Crystal, Space group, Case, measured, Functional, Remark, Result
Cu2InGaS4, I-4, -0.75% uniaxial strain along [110], -, DFT-HSE06, -, lowest optical-branch frequency at the BZ center (negative for an imaginary mode) 74.61 cm^-1
cubic Ag3SbO4, #218, +1% uniaxial strain along [110], -, HSE12, doubtful, calculated energy gap 1.2 eV
3R-MoS2, #160, -2.4% biaxial strain in the (0001) plane, -, HSE06+D3(BJ), -, calculated direct band gap 2.554 eV
Sn5Se6, C2/m, -, -, GAM, doubtful: it relaxed to a cell whose proportions differ from the given one's by over 8%, cell volume per atom 34 Å^3/atom
tetragonal HfV2N, #129, on the lattice of TiV2N, -, MN12-L, -, density of states within about 0.2 eV of the Fermi energy 0.821 states/eV per atom
rhombohedral SrMg2Pt, #160, -, -, DFT-r2SCAN, -, cell volume per atom 26 Å^3/atom
monoclinic YScSeS, #8, -, -, DFT-r2SCAN, -, cell volume per atom 21 Å^3/atom
MoAlB4, P6/mmm, -, -, PET-OMat-S (machine-learned potential), -, cell volume per atom 9 Å^3/atom
orthorhombic HfSnO4, #65, at 6 GPa, -, DFT-PBEsol, -, lowest optical-branch frequency at the BZ center (negative for an imaginary mode) 92.18 cm^-1; direction-averaged lattice contribution to the thermal conductivity at 300 K 31.34 W/m-K; mean κ_lat of the monoisotopic crystal at T = 300 K 31.91 W/m-K
BiSb3O8, C2, -, -, DFT-PBEsol, -, Hill-averaged shear modulus GH 61.37 GPa; E_VRH 150.9 GPa; highest zone-center phonon frequency of the computed cell 746.0 cm^-1; ΔH_mix relative to BiO2 (C2/c) and SbO2 (C2/c) -100.9 meV/atom; polycrystalline Poisson's ratio ν (Hill average) 0.230; polycrystalline longitudinal sound velocity 4.821 km s⁻¹
tetragonal NaSr2SbO, #123, -, -, ωB97X, -, calculated direct band gap 5.132 eV
Cd2Hg4STe5, P3m1, +0.5% uniaxial strain along [1-100], -, DFT-r2SCAN, -, unit cell dimension a 4.587 Å; lattice constant c 22.34 Å; mass per unit volume 6.949 g/cm3; average nearest-neighbor distance ⟨dNN⟩ 2.768 Å; minimum first-shell distance around S 2.538 Å; first-shell S bond distance (max.) 2.726 Å
rhombohedral Rb3NbSe3Te, #160, -, -, DFT-HSE06, -, me* 1.12 m_0
orthorhombic MnCoB, #46, -, -, DFT-HSE06, -, calculated energy gap 0.0 eV
orthorhombic Mg3Hf2ZrPd6, #71, -, -, r²SCAN+SOC, -, density of states within about 0.4 eV of the Fermi energy 0.565 states/eV per atom
orthorhombic Cd2PtAg, #47, -, -, DFT-HSE06, -, density of states within about 0.2 eV of the Fermi energy 0.276 states/eV per atom; avg. Fermi velocity vF 11.23 10⁵ m/s
triclinic Ba4Ge2SeS7, #1, -, -, r²SCAN+D3(BJ)-ATM, doubtful: it includes the strain energy of another functional's geometry, ΔEf -1.8 eV atom⁻¹
ZrTaTi2, Fm-3m, -, -, DFT-HSE06, -, density of states within about 0.2 eV of the Fermi energy 1.677 states/eV per atom; avg. Fermi velocity vF 3.152 10⁵ m/s
tetragonal Ti2Pt2TlSb, #122, -, -, DFT-HSE06, -, calculated energy gap 1.2 eV
cubic YRu, #221, -, -, DFT-PBEsol, without LO-TO splitting, highest-frequency Γ mode without LO–TO splitting 164 cm^-1
TiTaNi2Si2, Amm2, -, -, DFT-HSE06, -, lowest optical-branch frequency at the BZ center (negative for an imaginary mode) 78.73 cm^-1
ThCr2Si2-type GdIr2Si2, -, -1% biaxial strain in the (001) plane, -, HSEsol, -, density of states within about 0.4 eV of the Fermi energy 0.246 states/eV per atom; largest atomic spin magnetic moment 7.143 μB; E_strained − E_unstrained 4.567 meV/atom; average in-plane stress (tensile positive) -4.569 GPa
face-centered cubic Ir, -, -0.8% uniaxial strain along [110], "Ir (Fm-3m): product of resistivity and mean free path = 3.8 10⁻¹⁶ Ω m² (film, 295 K, by Fuchs' model, Fuchs-Sondheimer fit of resistivity against thickness)", DFT (LDA), -, "density of states within about 0.2 eV of the Fermi energy 0.912 states/eV per atom; avg. Fermi velocity vF 7.918 10⁵ m/s; orientationally averaged unscreened plasma frequency 10.72 eV; direction-averaged ρλ 3.674 10⁻¹⁶ Ω m²; E_strained − E_unstrained 1.774 meV/atom; σ (uniaxial, tension positive) -5.340 GPa"
Pd8Te, I4/mmm, +1% uniaxial strain along [001], -, DFT-r2SCAN, -, unit cell dimension a 8.283 Å; lattice constant c 4.092 Å; mass per unit volume 11.58 g/cm3; average nearest-neighbor distance ⟨dNN⟩ 2.747 Å; minimum first-shell distance around Pd 2.745 Å; first-shell Pd bond distance (max.) 2.844 Å
K4SnGeSe2Te2, Pm, -, -, r²SCAN+rVV10+SOC, -, cell volume per atom 37 Å^3/atom
trigonal ZrSnSe3Te, #156, -, -, rVV10, -, lowest optical-branch frequency at the BZ center (negative for an imaginary mode) 18.75 cm^-1
monoclinic SrHfV2O8, #12, +0.75% uniaxial strain along [001], -, r²SCAN0, -, calculated direct band gap 5.737 eV
RuAu, P4/nmm, -, -, HISS, -, ΘD (elastic) 305.6 K
hexagonal SrLiAs, #194, -, -, PET-OMat-S (machine-learned potential), -, c44 33.12 GPa; polycrystalline Poisson's ratio ν (Hill average) 0.181; polycrystalline longitudinal sound velocity 4.580 km s⁻¹; transverse sound velocity vt of the polycrystalline aggregate 2.858 km s⁻¹; ΘD (elastic) 324.9 K
cubic PbTiF6, #225, +1.5% uniaxial strain along [001], -, DFT-r2SCAN, -, "E_strained − E_unstrained 1.736 meV/atom; σ (uniaxial, tension positive) 1.759 GPa"
HfGe, Pnma, -, -, DFT-PBEsol, -, density of states within about 0.2 eV of the Fermi energy 0.207 states/eV per atom
cubic KTaO3, #221, -1% uniaxial strain along [111], -, DFT (LDA), -, "E_strained − E_unstrained 1.134 meV/atom; σ (uniaxial, tension positive) -2.627 GPa"